Computed values

AFQMC on the volume (with the RPA's size correction and r²SCAN's curve) predicts that Mg2Ge3O8 in #12 has an AFQMC bulk modulus of 161 GPa and an equilibrium volume V0 from auxiliary-field QMC of 10.35 A^3/atom.
AFQMC on the volume (with the RPA's size correction) gives SrYMgZr2N5 in #156 an AFQMC bulk modulus of 163 GPa, an equilibrium volume V0 from auxiliary-field QMC of 13.84 A^3/atom and an auxiliary-field quantum Monte Carlo correction to the volume of -0.5 %.
AFQMC on the volume (with the RPA's size correction) gives W2MoN6 in R32 an AFQMC bulk modulus of 353 GPa, an equilibrium volume V0 from auxiliary-field QMC of 9.42 A^3/atom and an auxiliary-field quantum Monte Carlo correction to the volume of -0.8 %.
When MgTe (P63mc) is measured, the volume is 32.42 Å³/atom (diffraction). AFQMC on the volume (with the RPA's size correction) predicts that MgTe in F-43m has an AFQMC bulk modulus of 40 GPa, an equilibrium volume V0 from auxiliary-field QMC of 33.37 A^3/atom and an auxiliary-field quantum Monte Carlo correction to the volume of -0.1 %.
AFQMC on the volume (with the RPA's size correction) gives wurtsalt ZnZrN2 an AFQMC bulk modulus of 193 GPa, an equilibrium volume V0 from auxiliary-field QMC of 12.32 A^3/atom and an auxiliary-field quantum Monte Carlo correction to the volume of 0.3 %.
AFQMC on the volume (with the RPA's size correction) gives Sr2Ge3O8 in #12 an AFQMC bulk modulus of 133 GPa, an equilibrium volume V0 from auxiliary-field QMC of 12.60 A^3/atom and an auxiliary-field quantum Monte Carlo correction to the volume of -0.3 %.
In experiments on CaTe (Fm-3m), the bulk modulus is 42 GPa (NaCl type, mean cation polyhedral modulus, equals crystal's by symmetry) and the volume is 31.93 Å³/atom (diffraction). AFQMC on the volume (with the RPA's size correction and r²SCAN+rVV10's curve) predicts that rock-salt CaTe has an AFQMC bulk modulus of 40 GPa and an equilibrium volume V0 from auxiliary-field QMC of 32.37 A^3/atom.
AFQMC on the volume (with the RPA's size correction) gives Al2W3N6 in #193 an AFQMC bulk modulus of 292 GPa, an equilibrium volume V0 from auxiliary-field QMC of 9.68 A^3/atom and an auxiliary-field quantum Monte Carlo correction to the volume of -0.4 %.